DFT results

Calculations on an orthorhombic TaMo(100) slab [No. 65] (slab thickness = 8.0 Å) with PBE (remark: doubtful: it includes the strain energy of another functional's geometry) yield a γ_surf of 3.2 J/m^2.
Calculations on Fe substituting for Rh in Rh [Fm-3m] (6.25% Fe) with PBEsol yield a density of states N(E) averaged over approximately EF ± 0.4 eV of 1.294 states/eV per atom, a spin polarization near the Fermi level of 2.54 %, a net spin magnetisation per cell of 2.25 μ_B and a largest single-site spin moment (m_max) of 2.776 μ_B.
Calculations on a tetragonal Ti2CN(110) slab [No. 123] (slab thickness = 4.2 Å) with PBE (remark: doubtful: it includes the strain energy of another functional's geometry) yield a γ_surf of 1.5 J/m^2.
With revTPSS, we obtain for a vacancy-ordered double perovskite Cs2SnCl6(111) slab (slab thickness = 12.4 Å) an ionization potential of 6.9 eV.
With PBEsol, we obtain for a neutral In vacancy (site 1 of 4) in In2AlP2Sb [P3m1] (36-atom cell) (remark: doubtful: the moment doesn't fit the electron count, so bands are partly filled on this k-mesh) a net spin magnetisation per cell of 0.524 μ_B and a largest single-site spin moment (m_max) of 0.071 μ_B.
Calculations on the (100) surface plane of low cristobalite (SiO2) (slab thickness = 10.1 Å) with PBEsol yield a calculated minimum direct energy gap of 2.346 eV. In experiments on bulk SiO2 (P42/mnm), the optical gap is 8.75 eV (single crystal, 290 K, optical absorption threshold).
With r2SCAN, we obtain for a 1T-NiTe2(11-20) slab (slab thickness = 5.8 Å) (remark: doubtful: it includes the strain energy of another functional's geometry) a γ_surf of 0.6 J/m^2.
With PBEsol, we obtain for the (111) surface of L12 Fe3Ni [Pm-3m] (6.0 Å film) a γ_surf of 2.5 J/m^2.
Calculations on trigonal ordered RuNiSi0.5Ge0.5 [No. 156] with PET-OMat-S (machine-learned potential) yield a V/N of 13 A^3/atom.
Calculations on an orthorhombic FeCoB(010) slab [No. 46] (slab thickness = 7.5 Å) with PBE (remark: doubtful: it includes the strain energy of another functional's geometry) yield a γ_surf of 3.4 J/m^2.
With PBEsol, we obtain for hexagonal VW2Ta3C6 [No. 174] (remark: doubtful: the cell and its end members may not have kept one structure) a VTaC2–WTaC2 mixing energy (P-6 endmembers as reference) of 3.363 meV atom⁻¹.
Calculations on CuAu-ordered In0.5Ga0.5P [No. 115] with PBE yield a calculated widest gap in the density of states around EF of 0.767 eV and a calculated HOMO-LUMO gap of 0.767 eV. When In0.5Ga0.5P (alloy, F-43m) is measured, the band gap is 1.9 eV (298 K, direct, disordered, lattice-matched to GaAs, spectroscopic ellipsometry).
Calculations on a monoclinic Cd2P3I(001) slab [No. 15] (slab thickness = 7.4 Å) with PBEsol yield a γ_surf of 0.7 J/m^2.
Calculations on an orthorhombic ordered TiSi0.5Sn0.5(100) slab [No. 31] (slab thickness = 5.7 Å) with PBE yield a density of states N(E) averaged over approximately EF ± 0.2 eV of 0.752 states/eV per atom.
With rev-vdW-DF2, we obtain for trigonal Zr2Sn3S5Se5 [No. 156] a calculated Eg of 0.3 eV.
With r2SCAN+rVV10, we obtain for a nanosheet of rhombohedral PbSnSe2Te [No. 160] (3 layers thick) a density of states N(E) averaged over approximately EF ± 0.2 eV of 0.281 states/eV per atom.
With SCAN, we obtain for a monoclinic YAl3N4(100) slab [No. 12] (slab thickness = 19.8 Å) an EA of 2.3 eV.
Calculations on Ga_Si (next to 4 Si) in rhombohedral ordered Ge0.25Si0.75 [No. 160] (+1% (0001) biaxial strain ({111} of the parent cubic lattice), 2.08% Ga-doped) with PBEsol yield an a of 3.927 Å, a lattice parameter c of 18.91 Å and a volumetric strain based on volume per atom of 0.078 %.
With PET-OMAD-S (machine-learned potential), we obtain for the (010) surface of ScGe [Cmcm] (15.2 Å film) a γ_surf of 1.1 J/m^2.
Calculations on monoclinic Na2ZnSiO4 [No. 7] with revPBE+D3 (remark: doubtful: it includes the strain energy of another functional's geometry) yield a formation energy per atom of -2.1 eV per atom.
With PBEsol, we obtain for a fcc Pd(110) slab (slab thickness = 4.1 Å) a density of states N(E) averaged over approximately EF ± 0.2 eV of 2.705 states/eV per atom.
Calculations on a (110) thin film of Si2N2O (thickness of about 9 Å, with substitution of the outermost N by Sb) with PW91 yield an EA of 4.1 eV.
With PBEsol, we obtain for orthorhombic ordered In0.25Al0.25Ga0.5 [No. 47] (remark: doubtful: it includes the strain energy of another functional's geometry) an InAl3–InGa3 mixing energy (Pmmm endmembers as reference) of -1.447 meV atom⁻¹.
Calculations on a ZB InP(110) slab (slab thickness = 4.2 Å) with PBE yield a γ_surf of 0.5 J/m^2. When the (110) surface of InP (F-43m) is measured, the surface energy is 0.86 J/m² ((110) face, fracture surface energy).